DFT results

compound, symmetry, case, functional, mean atomic volume [Å³ per atom], lab value
NaAlHf2O6, P4/mmm, -, MACE-MPA-0 (machine-learned potential), 13.5, -
antiperovskite Sc3SnC, -, -, PBEsol, 18.0, -
ReSSe, P-1, "(001) biaxial strain, ε = +2%", PET-OMat-S+D3(BJ) (machine-learned potential), 19.5, -
W2V2SeTe7, Pm, -, rev-vdW-DF2, 24.2, -
TiTaO4, Cmmm, -, PBEsol, 11.1, -
PdRuCo8, P2/m, "(010) biaxial strain, ε = -1%", MACE-MPA-0 (machine-learned potential), 11.6, -
CuGe2SnO5, P3m1, -, rev-vdW-DF2, 14.8, -
β-NaFeO2-type zinc germanium nitride, -, "(100) biaxial strain, ε = -0.5%", PET-OMat-S (machine-learned potential), 11.7, unstrained ZnGeN2 (Pna21): volume 11.40 Å³/atom (diffraction)